First-principles data

* Rb2ThAu2S4 [C2/m]: DFT (PBEsol) (remark: without LO-TO splitting) top zone-centre optical mode 287 cm-1
* orthorhombic ordered KCuSe0.25S0.75 [Imm2], -2.4% biaxial strain in the (010) plane: hybrid DFT (HSE06) frequency of the lowest Γ-point optical mode (negative values denote imaginary frequencies) 58.24 cm-1
* trigonal CsGeSbI6 [P312], at 1 GPa: hybrid DFT (HSE06) (remark: without LO-TO splitting) top zone-centre optical mode 168 cm-1
* monoclinic Ba2Cu3AgO4 [C2/m]: DFT (PBEsol) electron band mass 0.36 mₑ
* tetragonal CsLiMnTe2 [I-4m2], +1.6% biaxial strain in the (001) plane, other dimensions held: evGW0@r2SCAN (remark: not the ground state) calculated bandgap energy 2.90 eV
* rhombohedral CdSrBiAsO6 [R3]: PET-MAD-S 1.6 (machine-learned potential) volume 13.1 Å³/atom
* monoclinic CaTl2Br4 [C2/m]: DFT (PBEsol) elastic-constant Debye temperature T_D 121.9 K
* tetragonal Li2GaScO4 [I-4]: hybrid DFT (HSE06) ρ 3.454 g cm⁻³, average nearest-neighbor distance 1.908 Å, lattice constant a 4.512 Å, unit-cell edge length c 9.096 Å, mean bond length between the Sc site and its 4 nearest neighbours 1.976 Å
* Pb2HfTiO6 [Imm2], at 4 GPa: MS0 volume 13.7 Å³/atom
* Ti3RhAl3Sn2 [P-62m]: DFT (PBEsol) frequency of the lowest Γ-point optical mode (negative values denote imaginary frequencies) 58.63 cm-1
* monoclinic ordered PbCdS1.5Te0.5 [Pm]: DFT (LDA) electron band mass 0.24 mₑ
* BaAgC2 [P4/mmm]: DFT (LDA) average DOS within approximately ±0.2 eV of the Fermi level 0.921 states/eV per atom
* monoclinic Y2PdSn3 [Cm], on the lattice of Ca2PdSn3: DFT (PBEsol) (remark: doubtful: a control may not isolate what it is meant to, or may not be quite as described) average DOS within approximately ±0.2 eV of the Fermi level 0.513 states/eV per atom
* tetragonal Ni5Au [P4/mmm]: BEEF-vdW (remark: without LO-TO splitting) top zone-centre optical mode 256 cm-1
* rhombohedral Ba4As2HBr [R-3m]: r2SCAN+D4 volume 35.3 Å³/atom
* trigonal Ti6Sn2O [P-3m1]: DFT (r2SCAN) (remark: doubtful) phonon contribution to the basal-plane electrical resistivity at 300 K 219.0 μΩ-cm, phonon contribution to the c-axis resistivity at 300 K 87.60 μΩ-cm, electron-phonon coupling strength λ 0.815, electron mean free path at 300 K 1.411 nm
* Hf2N2O [I4/mmm]: hybrid DFT (HSE06) calculated bandgap energy 2.54 eV
* tetragonal ZrCoGe [P4/nmm]: r2SCAN+rVV10 volume 15.5 Å³/atom
* cubic PbF3 [Fm-3m], on the lattice of SnF3: hybrid DFT (HSE06) calculated bandgap energy 2.60 eV
* AgCu5 [P4/mmm], +1.5% uniaxial strain along [110]: SCAN+rVV10 calculated bandgap energy 0.00 eV
* tetragonal Ca2AuAl7 [P4mm]: LDA (VWN) calculated bandgap energy 0.00 eV
* HgPb2Br4 [C2/m]: DFT (PBEsol) electron band mass 0.20 mₑ
* trigonal AgAlS2 [P3m1], -0.8% biaxial strain in the (11-20) plane: hybrid DFT (HSE06) lattice constant a 3.501 Å, unit-cell edge length c 6.799 Å, ρ 4.545 g cm⁻³, average nearest-neighbor distance 2.394 Å, d_min(Al–first shell) 2.362 Å, d_max from Al to its first coordination shell 2.466 Å; vs measured: unstrained AgAlS2 (chalcopyrite, I-42d): density = 3.94 g/cm³; unstrained AgAlS2 (P3m1): a = 3.5, c = 6.84 Å (diffraction)
* alpha-Li2O, +2.4% uniaxial strain along [110], other dimensions held: DFT (PBEsol) average nearest-neighbor distance 1.981 Å, d_min(O–first shell) 1.981 Å, d_max from O to its first coordination shell 2.013 Å
* monoclinic Sr2SiF8 [C2/m]: SCAN+rVV10 volume 13.9 Å³/atom
* OsCu5 [Cmmm], on the lattice of OsPt5: r2SCAN+rVV10 calculated bandgap energy 0.00 eV
* hexagonal YNiSi [P63/mmc]: DFT (r2SCAN) bulk modulus B_0 113 GPa
* hexagonal Ta2GaB [P63/mmc]: DFT (LDA) enthalpy of formation -0.51 eV per atom
* cubic BaY3Pd [Pm-3m]: PET-OMAD-S (machine-learned potential) bulk modulus B_0 44 GPa
* monoclinic SnPtS2TeSe [C2/m], -1.2% uniaxial strain along [010]: r2SCAN+D3(BJ) (remark: without LO-TO splitting) top zone-centre optical mode 313 cm-1
* tetragonal Pt3Pd [I4/mmm]: PBEsol+DMFT largest long-lived d-shell local moment in the paramagnetic state 0.078 μ_B, max. instantaneous d moment 0.788 μ_B, quasiparticle mass enhancement 1/Z 1.028
* Ti3Cu4 [I4/mmm], +2% biaxial strain in the (001) plane: DFT (r2SCAN) lattice constant a 3.177 Å, unit-cell edge length c 19.42 Å, ρ 6.740 g cm⁻³, average nearest-neighbor distance 2.601 Å, d_min(Ti–first shell) 2.617 Å, d_max from Ti to its first coordination shell 3.177 Å; vs measured: unstrained Ti3Cu4 (Ti3Cu4 type, I4/mmm): a = 3.12 Å